{"compound": "BaScGa", "space_group": "P4/nmm, #129", "method": "r²SCAN", "mean atomic volume [Å^3/atom]": 30.9}
{"compound": "FeAu2", "space_group": "I4/mmm, #139", "method": "r²SCAN", "mean atomic volume [Å^3/atom]": 16.0}
{"compound": "Li3MnPdO6", "space_group": "C2", "method": "r²SCAN", "mean atomic volume [Å^3/atom]": 9.4}
{"compound": "BaCeCu2Cl8", "space_group": "P-3", "method": "r²SCAN+rVV10", "mean atomic volume [Å^3/atom]": 25.2}
{"compound": "AgGaCl4", "space_group": "I-4, #82", "method": "r²SCAN+rVV10", "mean atomic volume [Å^3/atom]": 26.7}
{"compound": "Ba2SrZn2Ga2", "space_group": "R-3m, #166", "method": "r²SCAN+rVV10", "mean atomic volume [Å^3/atom]": 32.1}
{"compound": "TaGa2", "space_group": "I4_1/amd, #141", "method": "r²SCAN", "mean atomic volume [Å^3/atom]": 16.0}
{"compound": "CsLaSe4", "space_group": "P4/nbm", "method": "r²SCAN+rVV10", "mean atomic volume [Å^3/atom]": 31.4}
{"compound": "AgCuRhO4", "space_group": "Imma, #74", "method": "r²SCAN", "mean atomic volume [Å^3/atom]": 11.9}
{"compound": "PbOsF7", "space_group": "P-1, #2", "method": "r²SCAN+rVV10", "mean atomic volume [Å^3/atom]": 13.3}
{"compound": "K2UO4", "space_group": "Pbam, #55", "method": "r²SCAN", "mean atomic volume [Å^3/atom]": 17.4, "experiment": "K2UO4 (I4/mmm): volume = 17.62 Å³/atom (diffraction)"}
{"compound": "Cs2ReOCl5", "space_group": "I4mm, #107", "method": "r²SCAN+rVV10", "mean atomic volume [Å^3/atom]": 28.4}